First-principles data

KPuCl6 in C2/m was studied in r²SCAN+rVV10, where its electron band mass equals 8.70 m₀. Within r²SCAN+rVV10, C6H6BIO2 in P-1 is found to have an electron band mass of 2.30 m₀. CuLaCaTeS2 in Cmcm was studied in r²SCAN+rVV10, where its electron band mass equals 0.83 m₀. Within r2SCAN meta-GGA, Ti12Bi15CaO48 in P1 is found to have an electron band mass of 6.10 m₀. Mg3Cs4H10 in Cmce was studied in r2SCAN meta-GGA, where its electron band mass equals 0.60 m₀. Within r²SCAN+U, ZnCr2PaO8 in F222 is found to have an electron band mass of 14.00 m₀. Within r2SCAN meta-GGA, Sm2O3 in C2/m is found to have an electron band mass of 1.30 m₀. SnV3Cl8 in R-3m was studied in r²SCAN+U+rVV10, where its electron band mass equals 4.40 m₀. WNiCaSrO6 in Pc was studied in r²SCAN+U, where its electron band mass equals 6.10 m₀. TiTlKO3 in C2/c was studied in r2SCAN meta-GGA, where its electron band mass equals 0.87 m₀. Within r2SCAN meta-GGA, sarabauite CaSb10O10S6 is found to have an electron band mass of 2.10 m₀. Within r²SCAN+U+rVV10, CoAgCsCl4 in P21/m is found to have an electron band mass of 9.20 m₀. Within r2SCAN meta-GGA, rock-salt zinc oxide in Fm-3m is found to have an electron band mass of 0.22 m₀. Experiment gives ZnO (P63mc) an electron mass of 0.24 mₑ. VCs2O4H in Cmc21 was studied in r2SCAN meta-GGA, where its electron band mass equals 3.60 m₀. UNaO2F2 in P21/c was studied in r²SCAN+U, where its electron band mass equals 8.80 m₀. Within r²SCAN+rVV10, Ca4Te2SeS in P2/m is found to have an electron band mass of 0.41 m₀. Within r²SCAN+rVV10, copper selenite in C2/m is found to have an electron band mass of 4.50 m₀. bismuth(III) sulfate in P21/c was studied in r2SCAN meta-GGA, where its electron band mass equals 2.20 m₀. Within r²SCAN+rVV10, FrCl3 in Pnma is found to have an electron band mass of 19.00 m₀. LiCeAgSe3 in P21/m was studied in r2SCAN meta-GGA, where its electron band mass equals 45.00 m₀. Within r²SCAN+U+rVV10, VNa5Cl8 in Cmmm is found to have an electron band mass of 17.00 m₀. Within r²SCAN+rVV10, C15H10ClNO in P-1 is found to have an electron band mass of 5.80 m₀. cesium chromate in Pnma was studied in r2SCAN meta-GGA, where its electron band mass equals 11.00 m₀. Within r²SCAN+rVV10, NaOs2Br8 in P-1 is found to have an electron band mass of 9.10 m₀.